Computed values

| Compound | Symmetry | Case | Functional | Remark | Result | lab value |
|---|---|---|---|---|---|---|
| NiAs-type PtSn | - | - | r²SCAN+D3 | - | formation enthalpy -0.61 eV atom⁻¹ | formation enthalpy -117 kJ/mol, or -0.607 eV per atom (give or take 0.022, at 298 K, by direct calorimetry) |
| scheelite-type BaMoO$_{4}$ | - | - | PBE+U | - | total (electronic + ionic) dielectric constant 10.7 | static permittivity 9.3 (ceramic, microwave frequency) |
| TmPO$_{4}$ | No. 141 | - | RPBE | - | formation enthalpy -2.85 eV atom⁻¹ | formation enthalpy -1965 kJ/mol (powder, 298.15 K, oxide-melt solution calorimetry) |
| B1 LiBr | - | - | optB88-vdW | without LO-TO splitting | ω$_{max}$(Γ) 163 1/cm | LiBr (Fm-3m): highest zone-centre phonon 171 cm⁻¹ (film, 295 K, far-infrared transmission minimum) |
| NaYbS$_{2}$ | No. 166 | - | r²SCANh | - | formation enthalpy -2.00 eV atom⁻¹ | - |
| Ni2TiIn | Fm-3m | on the r2SCAN structure | RPA | - | atomization energy per atom 4.26 eV atom⁻¹ | - |
| rock-salt BaSe | Fm-3m | - | PBE0 | - | highest Γ-point phonon frequency including LO-TO splitting 172 1/cm; ω$_{LO}$(q → 0) 172 1/cm | zone-centre LO phonon 156 cm⁻¹ |
| zabuyelite (Li$_{2}$CO$_{3}$) | - | - | r²SCANh | - | high-frequency relative permittivity 2.30 | - |
| half-Heusler LuPtBi | - | - | revPBE | - | compressional wave velocity v$_{p}$ 3.32 km s⁻¹; transverse speed of sound 1.76 km s⁻¹; characteristic Debye temperature Θ 199 K | Debye temperature 190 K (cubic half-Heusler, calorimetric, specific heat) |
| Cr$_{2}$SiO$_{4}$ | No. 70 | - | r²SCAN | - | formation enthalpy -2.34 eV atom⁻¹ | - |
| KPb$_{2}$Cl$_{5}$ | No. 14 | at the r2SCAN+rVV10 geometry | G0W0 from r²SCAN, plus r²SCAN's shift by spin-orbit coupling | it relaxed far from the starting structure | theoretical bandgap energy 4.96 eV | band gap 4.79 eV (monoclinic) |
| ZrSiO4 | I41/amd | on the r2SCAN structure | G0W0 from PBE | - | theoretical smallest direct gap 7.40 eV | - |